Simulation summary

| crystal | symmetry | case | functional | remark | result | lab value |
|---|---|---|---|---|---|---|
| Sn2S3Se | Cm | sheet, 1 layer | PBE+D3 | doubtful | electron effective mass 0.34 m_e | - |
| SnBiSbTe$_4$ | No. 160 | atomically thin sheet, 2-layer | r2SCAN+rVV10 | doubtful | electron affinity 4.27 eV | - |
| MgZnO$_2$ | - | thin (110)-oriented layer, approximately 8 Å thick, {100} in cubic notation | DFT (LDA) | - | electron affinity 3.54 eV | - |
| Sc4AlN5 | I4/m | (110) surface, 19.6 Å film | PET-OMAD-S (machine-learned potential) | - | surface energy 2.14 J/m2 | - |
| hexagonal MoP(11$\bar{2}$0) slab | - | film 9.6 angstroms in thickness | DFT-PBE | - | work function 4.68 eV | - |
| SnWO4 | I41md | (110) surface, 4.8 Å film | DFT-PBEsol | - | calculated band gap 3.48 eV | bulk SnWO4 (β, cubic, P213): band gap 2.6 eV |
| Bi4S3Te3 | C2/m | sheet, 2 layers | hybrid DFT (HSE06) | - | calculated band gap 0.44 eV | bulk Bi2Te1.5S1.5 (alloy, R-3m): band gap 0.2 eV (ARPES at 10-80 K) |
| GeSb$_2$Te$_4$ | No. 166 | V$_{\mathrm{Te}}^{0}$ (next to 3 Sb and 3 Te), simulation box of 28 atoms | r2SCAN+SOC | - | density of states within about 0.4 eV of the Fermi level 0.486 states/eV per atom | - |
| Cu$_3$Al$_2$(001) slab | No. 12 | film 4.2 angstroms in thickness | PBE+D3(BJ) | doubtful: it includes the strain energy of another functional's geometry | surface energy 2.08 J/m2 | - |
| ZrO$_2$(100) slab | No. 137 | film 9.1 angstroms in thickness | hybrid DFT (HSE06) | - | ionization potential 6.02 eV | - |
| 14H-CdI$_2$ | No. 156 | atomically thin sheet, layer number N = 1 | PBEsol+D3(BJ) | - | ionization potential 6.20 eV | - |
| CoCuAl2 | Cmmm | - | DFT-PBE | doubtful | density of states within about 0.4 eV of the Fermi level 0.602 states/eV per atom | - |
| Td-WSe$_2$ | No. 31 | atomically thin sheet, 2-layer | optB86b-vdW | - | work function 5.14 eV | WSe2 (P63/mmc): work function 3.95 eV (monolayer, film, UPS) |
| monoclinic CuF$_2$(001) slab | - | film 4.7 angstroms in thickness | DFT-PBE | - | work function 7.40 eV | - |
| β-MnO$_2$(100) slab | - | film 4.5 angstroms in thickness | PW91 | not the ground state | ionization potential 6.57 eV | - |
| Ga4Al3BN4As4 | P3m1 | Sb substituting for As (next to 3 Al and 1 Ga), 1 in 8 | MACE-MPA-0 (machine-learned potential) | - | substitution energy 1.62 eV | - |
| Mg$_4$ZnO$_5$(110) slab | No. 139 | film 8.5 angstroms in thickness | DFT-PBEsol | - | electron affinity 2.29 eV | - |
| InGaSe$_2$ | No. 12 | - | HSE06@PBE | - | calculated smallest direct gap 1.428 eV | - |
| TiSSe | No. 164 | atomically thin sheet, 3-layer | PBE+D3(BJ) | - | cleavage energy 0.52 J/m2 | - |
| NbSi$_7$C$_8$ | No. 156 | Ga$_{\mathrm{Si}}$ (site 6 of 7), x_Ga = 14.3% | GFN1-xTB (tight binding) | - | density of states within about 0.4 eV of the Fermi level 0.292 states/eV per atom | - |
| beta-W(001) slab | - | film 5.7 angstroms in thickness | DFT-PBEsol | - | surface energy 3.72 J/m2 | W (Im-3m): mean surface energy 2.765 J/m² |
| SnGe$_2$SiO$_8$ | No. 12 | Ga$_{\mathrm{Sn}}$, 1 of 4 replaced | PET-MAD-S 1.6 (machine-learned potential) | - | substitution energy 0.38 eV | - |
| TiCoGe | No. 157 | - | DFT-PBEsol | - | density of states within about 0.4 eV of the Fermi level 0.785 states/eV per atom; spin polarisation near the Fermi level 2.29 %; largest spin moment on one atom 0.115 μB | - |
| lautite (CuAsS) | - | (100) surface plane, film 5.6 angstroms in thickness | DFT (r2SCAN) | - | calculated smallest direct gap 0.585 eV | - |